{"compound": "Br2ILi", "space_group": "P6_3/mmc, No. 194", "system": "+1% uniaxial strain along [1-100]", "method": "DFT-r2SCAN", "cell volume per atom [Å3/atom]": 31.7}
{"compound": "GeO7SiSnZr", "space_group": "P1, No. 1", "method": "HSE03", "cell volume per atom [Å3/atom]": 13.3}
{"compound": "BGePSi", "space_group": "Cc, No. 9", "method": "DFT-HSE06", "cell volume per atom [Å3/atom]": 15.9}
{"compound": "PtSe", "space_group": "P4_2/mmc, No. 131", "method": "HISS", "cell volume per atom [Å3/atom]": 21.4}
{"compound": "Ag2AuF6Li3", "space_group": "C2/m, No. 12", "method": "DFT-r2SCAN", "cell volume per atom [Å3/atom]": 11.9}
{"compound": "MoPt", "space_group": "Amm2, No. 38", "method": "DFT-r2SCAN", "cell volume per atom [Å3/atom]": 15.2}
{"compound": "AlKS3", "space_group": "Cmc2_1, No. 36", "method": "BEEF-vdW", "cell volume per atom [Å3/atom]": 26.8}
{"compound": "Ge4HfTi", "space_group": "Amm2, No. 38", "system": "+2.4% biaxial strain in the (001) plane", "method": "PET-OMat-S (machine-learned potential)", "cell volume per atom [Å3/atom]": 17.7}
{"compound": "Ag2BaNi3", "space_group": "P6/mmm, No. 191", "method": "MACE-MPA-0 (machine-learned potential)", "cell volume per atom [Å3/atom]": 18.6}
{"compound": "Cd3PI3", "space_group": "Pm", "method": "PET-MAD-S 1.6+D3(BJ) (machine-learned potential)", "cell volume per atom [Å3/atom]": 35.4}
{"compound": "MgS", "space_group": "F-43m, No. 216", "lab value": "MgS (Fm-3m): volume = 17.61 Å³/atom (diffraction)", "method": "WC", "cell volume per atom [Å3/atom]": 23.2}
{"compound": "RuTa5", "space_group": "C2/m, No. 12", "system": "-1.5% uniaxial strain along [010]", "method": "PET-OMat-S (machine-learned potential)", "cell volume per atom [Å3/atom]": 17.4}
{"compound": "GeNiTi", "space_group": "P-6m2, No. 187", "method": "MS-B86bl", "cell volume per atom [Å3/atom]": 13.7}
{"compound": "NaAgPo", "space_group": "P4/nmm", "method": "DFT-r2SCAN", "cell volume per atom [Å3/atom]": 27.4}
{"compound": "CN2O2Y2", "space_group": "P-3m1, No. 164", "method": "DFT-PBEsol", "cell volume per atom [Å3/atom]": 13.7}
{"compound": "NiWF6", "space_group": "R-3", "method": "DFT-HSE06", "cell volume per atom [Å3/atom]": 13.7}
{"compound": "Au2Hg2S5Sc2Te", "space_group": "P1, No. 1", "method": "r2SCAN+SOC", "cell volume per atom [Å3/atom]": 25.8}
{"compound": "CuS4SbTl2", "space_group": "I-42m, No. 121", "method": "DFT-r2SCAN", "cell volume per atom [Å3/atom]": 27.8}
{"compound": "MgO3Ti", "space_group": "C2/m, No. 12", "lab value": "MgO3Ti (R-3): volume = 10.25 Å³/atom (diffraction)", "method": "DFT-r2SCAN", "cell volume per atom [Å3/atom]": 11.5}
{"compound": "Hf4RhZn", "space_group": "P4/mmm, No. 123", "system": "+3% biaxial strain in the (001) plane", "method": "MACE-MPA-0 (machine-learned potential)", "cell volume per atom [Å3/atom]": 19.6}
{"compound": "GePtTe", "space_group": "Pmn2_1, No. 31", "method": "r2SCAN+SOC", "cell volume per atom [Å3/atom]": 21.6}
{"compound": "Mo4TaW", "space_group": "Amm2, No. 38", "method": "PET-OMat-S (machine-learned potential)", "cell volume per atom [Å3/atom]": 16.2}
{"compound": "Mg2S3SeZn2", "space_group": "R3m, No. 160", "method": "DFT-HSE06", "cell volume per atom [Å3/atom]": 22.1}
{"compound": "Cs2F5Mo", "space_group": "P4/mmm, No. 123", "method": "DFT-HSE06", "remark": "not the ground state", "cell volume per atom [Å3/atom]": 23.8}
{"compound": "CaIr2SiGe", "space_group": "I4mm", "method": "DFT-PBEsol", "cell volume per atom [Å3/atom]": 17.0}
{"compound": "RhPd5", "space_group": "P4/mmm", "system": "-1% biaxial strain in the (100) plane", "method": "r2SCAN+D3(BJ)-ATM", "cell volume per atom [Å3/atom]": 14.5}
{"compound": "kotulskite (PdTe)", "space_group": "P6_3/mmc, No. 194", "system": "+2.4% biaxial strain in the (10-10) plane", "lab value": "unstrained PdTe (P63/mmc): volume = 21.17 Å³/atom (diffraction)", "method": "DFT-r2SCAN", "cell volume per atom [Å3/atom]": 22.1}
{"compound": "CdMgPt2", "space_group": "I4/mmm, No. 139", "method": "DFT-HSE06", "cell volume per atom [Å3/atom]": 16.3}
{"compound": "Br2HLa", "space_group": "P6_3/mmc, No. 194", "method": "r2SCAN+D3(BJ)", "cell volume per atom [Å3/atom]": 25.5}
{"compound": "AlAsIn3P3", "space_group": "R3m, No. 160", "method": "DFT-r2SCAN", "cell volume per atom [Å3/atom]": 24.9}
{"compound": "FeO3Pb", "space_group": "Pm-3m, No. 221", "method": "HSE12", "cell volume per atom [Å3/atom]": 11.6}
{"compound": "InMgZr2", "space_group": "Cmmm, No. 65", "method": "DFT-r2SCAN", "cell volume per atom [Å3/atom]": 21.8}